Computed values

Task: estimate the PW91 result for EuCdZnP2 (P3m1) (-1.5% biaxial strain in the (11-20) plane) (remark: doubtful).
Answer: DOS near EF (about ±0.2 eV) 0.269 states/eV per atom and degree of spin polarisation around EF 85.72 %

Q: What does MEAM (force field) give for FeAl intermetallic (#221) (-2% equibiaxial strain in (001))?
A: The atomic volume is 12.4 Å³/atom.
In experiments on unstrained FeAl (Pm-3m), the volume is 12.32 Å³/atom (diffraction).

Q: What does MACE-MPA-0 (machine-learned potential) give for CdSnO3 (C2/m)?
A: The K0 is 95 GPa.
In experiments on CdSnO3 (phase not stated), the bulk modulus is 185 GPa.

Q: What does AM05 give for zirconium titanium niobium nitride (Zr2TiNbN4) (#47) (remark: without LO-TO splitting)?
A: The highest Γ-point phonon frequency is 588 cm⁻¹.